monoclinic LuFeGaO₄ (Cm)
functional: DFT (r2SCAN)
magnetization M: 0.6 μB/atom

body-centered cubic vanadium metal(110) surface, 16.7 Å thick
functional: DFT-PBE
calculated Eg: 0.0 eV
observed: bulk V (Im-3m): band gap 0 eV (a metal, no gap)

body-centered cubic elemental rubidium
functional: PBE+D3(BJ)
electronic density of states near the Fermi level (within about 0.4 eV): 0.910 states/eV per atom

rhombohedral Bi2Se3 (R-3m), sheet, 1 layer
functional: PBE+D3(BJ)
calculated Eg: 1.0 eV
observed: Bi2Se3 (tetradymite-type layered, R-3m): optical gap 0.63 eV (few layers, film, 3 layers, optical absorption)

monoclinic Hf₃Zr₂N₅ (C2/m), neutral missing N atom (VN) (site 3 of 3), 30-atom supercell, referenced to the pure elements
functional: MACE-MPA-0 (machine-learned potential)
ΔEf: 3.4 eV

tetragonal AgAl₃ (P4/mmm), neutral missing Al atom (VAl) (next to 12 Al), biaxial ε∥ = -1% on (001), 32 atoms/cell
functional: DFT-PBE
remark: doubtful: the k-mesh, or the interpolation on it, may be too coarse
electronic density of states near the Fermi level (within about 0.4 eV): 0.362 states/eV per atom

cubic triiron aluminide (Fe₃Al) (Fm3̄m), (110) facet, 6.1 Å thick
functional: DFT-PBE
workfunction: 4.7 eV

hexagonal titanium disulphide (TiS₂) (P6₃/mmc), 2D sheet, 3 layers thick
functional: rVV10
conduction band minimum below the vacuum level: 6.2 eV

3C-carborundum
functional: vdW-DF
remark: doubtful: it includes the strain energy of another functional's geometry
formation energy per atom: -0.3 eV atom⁻¹
observed: formation enthalpy -65.3 kJ/mol (β, cubic, 298 K)

β-molybdenum digermanide(110) surface (I4/mmm), 11.8 Å thick
functional: DFT-PBE
surface energy σ: 1.7 J/m²

orthorhombic titanium orthosilicate (TiSiO₄) (Pmn2₁)
functional: PBE+U
electron band mass: 1.19 m_e

tetragonal Ga₂AlAs₃(100) surface (I4̄m2), 6.1 Å thick
functional: HSEsol
IP: 5.6 eV

tetragonal MoGeSi(110) surface (I4mm), 9.2 Å thick
functional: DFT-PBEsol
workfunction: 4.3 eV

monoclinic Si₃CGe₂ (Cm), neutral missing Si atom (VSi) (next to 2 C), 30-atom simulation cell
functional: DFT-PBEsol
remark: doubtful: the result may have an error that comes from the set-up or the analysis
mean outward relaxation of the nearest neighbours around the defect: 0.551 angstrom

wurtzite GaN (P63mc), Si substituting for Ga, 12.5% Si
functional: DFT (r2SCAN)
calculated largest Eg near the Fermi energy: 2.383 eV
calculated ε(lowest unoccupied) − ε(highest occupied): 0.000 eV
observed: undoped GaN (P63mc): band gap 3.34 eV

hexagonal TaTiSe₄ (P6̄m2)
functional: DFT (r2SCAN)
electronic density of states near the Fermi level (within about 0.4 eV): 0.545 states/eV per atom